Computed values

Na2AuAlCl6 (sodium gold aluminum chloride) [P4/mmm] by PBE (remark: doubtful: it includes the strain energy of another functional's geometry) -> enthalpy of formation -1.2 eV atom⁻¹
NaLaPt10 intermetallic [P6/mmm] by PBEsol -> atomic volume 18 A^3/atom
CuBiPCl [P3m1] by PBE+D3(BJ) -> average electron effective mass 0.28 m₀
ordered W0.25Mo0.75S2, two-dimensional crystal, ε_xx = +4.5%, other strain components zero, x ∥ shortest lattice vector by PBEsol -> E_vac − E_CBM 4.5 eV
TiGe3O8 [C2/m] by r²SCAN+rVV10 -> average electron effective mass 1.36 m₀
ordered MoSe0.5Te1.5 [P3m1] by optB88-vdW -> atomic volume 26 A^3/atom
Na2InCrO4 [C2/m], +1.5% biaxial strain in the (001) plane by PBE -> atomic volume 12 A^3/atom
layered Li2MnO3 [C2/m], +3% biaxial strain in the (001) plane by mBJ -> computed VBM–CBM gap 3.5 eV; vs experiment: unstrained Li2MnO3 (C2/m): optical gap 2.03 eV (roughly, at an unstated temperature, from the optical absorption edge)
CdZnO2 [P3m1] by WC -> frequency of the lowest Γ-point optical mode (negative values denote imaginary frequencies) 37.69 1/cm
Sn2S2SeTe [P3m1] by optB88-vdW -> density of electronic states g(E) within roughly 0.2 eV on either side of the Fermi level 0.287 states/eV per atom
high-temperature hexagonal caesium copper trichloride by PBE -> density of electronic states g(E) within roughly 0.2 eV on either side of the Fermi level 0.815 states/eV per atom, spin polarization around the Fermi energy -98.53 %, largest atomic spin magnetic moment 0.531 μ_B; vs experiment: CsCuCl3 (P6122): ordered moment 0.58 μB (for Cu, at 4.2 K, by neutron diffraction, on a single crystal)
Ga4Te3Se [P-6m2] by r²SCAN+D3(BJ) -> enthalpy of formation -0.5 eV atom⁻¹
InGa7Te3Se5 [P3m1] by PET-MAD-S 1.6+D3(BJ) (machine-learned potential) -> atomic volume 27 A^3/atom
K2VNbO6 (potassium vanadium niobium oxide) [Pm] by PBEsol -> mean distance d_avg of the 6 nearest atoms from the V site 2.080 Å
MoSeTe [P-6m2] by PBE+D3(BJ) -> hole effective mass (harmonic mean over directions) 0.782 m₀
OsSnSe [Pmn21] by mBJ -> average electron effective mass 0.66 m₀
nitratine (NaNO3) [R-3c] by LDA -> a-axis length 5.010 Å, c lattice constant 15.51 Å, D_calc 2.511 g/cm^3, mean distance to the closest neighbouring atom 1.458 Å; vs experiment: a = 5.07, c = 16.822 Å, density 2.257 g/cm³ (given as specific gravity)
Cd4Hg2SeTe5 [P3m1] by MACE-MPA-0 (machine-learned potential) (remark: without LO-TO splitting) -> ω_max(Γ) 156 1/cm
ordered Na0.75Li0.25S [P-6m2], uniaxial strain ε = -2% along [0001] by PBEsol (remark: without LO-TO splitting) -> ω_max(Γ) 470 1/cm
ZnIn2S4 [P63mc] by PET-OMat-S+D3(BJ) (machine-learned potential) -> atomic volume 23 A^3/atom; vs experiment: volume 22.63 Å³/atom (diffraction)
Sn3BiSb5Te12, sheet by LDA (remark: doubtful: it includes the strain energy of another functional's geometry) -> enthalpy of formation -0.1 eV atom⁻¹
tungsten(IV) sulfide [P63/mmc], uniaxial strain ε = -1.2% along [11-20] by GW (G0W0 from PBE) -> computed VBM–CBM gap 1.4 eV; vs experiment: unstrained WS2 (P63/mmc): band gap 1.35 eV (indirect)
In4P2AsSb [R3m] by PET-OMat-S (machine-learned potential) (remark: without LO-TO splitting) -> ω_max(Γ) 296 1/cm
cubic BaZrO3 [Pm-3m] by GW (G0W0 from LDA) -> computed VBM–CBM gap 4.8 eV; vs experiment: band gap 5.33 eV (cubic perovskite)